Formula; Symmetry; System; Functional; Atomic volume [Å³ per atom]; measured
ordered Mg2Ge0.5Sn0.5O4; P3m1; -; rigid-ion Morse (force field); 11.9; -
ZnGe2HfO5; P3m1; -; DFT (LDA); 13.7; -
MgCrFe4O8; Imm2; -; PBE+U; 11.3; -
Pd5PtSn2; Pmm2; at 2.5 GPa; PET-OMat-S (machine-learned potential); 16.2; -
GaAlO3; Cm; 1.5 GPa; DFT-PBEsol; 9.9; -
Si6C5Ge; Cm; biaxial ε∥ = -4.5%, (010) plane; DFT-PBEsol; 11.1; -
In4GaSb3N2; Imm2; -; DFT-PBEsol; 23.9; -
CoPtSi2; P2_1; biaxial ε∥ = +2.25%, (010) plane; PET-OMAD-S (machine-learned potential); 12.6; -
HgCd2SeTe2; P3m1; -; SevenNet-l3i5 (machine-learned potential); 34.4; -
Li3VO4; Pnma; +3% [001] uniaxial strain; DFT-PBEsol; 10.9; unstrained Li3VO4 (Pmn21): volume = 10.65 Å³/atom (diffraction)
rock-salt YN; -; biaxial ε∥ = -1.6%, (001) plane; DFT (r2SCAN); 14.3; unstrained YN (Fm-3m): volume = 14.65 Å³/atom (diffraction)
TlBiSe2; R-3m; biaxial ε∥ = -1%, (0001) plane; revPBE; 31.6; -
B4SbAs2P; P-42m; -; DFT (LDA); 13.7; -
Rb3NiCrO4; Cmcm; -; PBE+U; 19.8; -
MnFe6Co; P4/mmm; -; DFT-PBE; 11.4; -
RbCuTiN2; P-4m2; +3% uniaxial strain along [100]; DFT (r2SCAN); 17.0; -
Mg2CdZn2Se5; R3m; -; MACE-MPA-0 (machine-learned potential); 26.4; -
MoSiC2; P3m1; biaxial ε∥ = +2.4%, (0001) plane; DFT (r2SCAN); 12.0; -
W4NS; I-4m2; -; DFT-PBE; 14.0; -
ordered Cd0.5Hg0.5Te; P3m1; 4 GPa; DFT-PBEsol; 31.8; -
SrCeCuO4; I4mm; -; DFT-PBE; 13.3; -
PbHg5SeTe5; P3m1; -; MACE-MPA-0 (machine-learned potential); 37.9; -
Cr3PtSeTe3; P3m1; -; SevenNet-0 (machine-learned potential); 21.9; -
ZrGeSi2O8; C2/m; +1.6% biaxial strain in the (001) plane; rigid-ion Morse (force field); 9.8; -
InGaSeTe; R3m; -2.4% biaxial strain in the (0001) plane; PET-OMat-S+D3(BJ) (machine-learned potential); 28.5; -
ordered Mg0.2Zn0.8O; I-4; biaxial ε∥ = -1%, (001) plane; MACE-MPA-0 (machine-learned potential); 12.3; -
Nb2V2CN3; Imm2; -; r²SCAN+rVV10; 9.8; -
ordered In0.125Ga0.75Al0.125N; Cm; -3% [100] uniaxial strain; GFN1-xTB (tight binding); 13.2; -
wurtzite CdSe; -; +3% [0001] uniaxial strain; bond-order (force field); 28.0; unstrained CdSe (P63mc): volume = 28.05 Å³/atom (diffraction)
Hf4Ni7Ge6; Im-3m; +4.5% biaxial strain in the (001) plane; DFT (r2SCAN); 14.8; -
stishovite (SiO2); P42/mnm; -; DFT-PBE; 8.0; volume = 7.75 Å³/atom (diffraction)
Ge2Sb2Te5; Cm; -; DFT-PBEsol; 29.9; -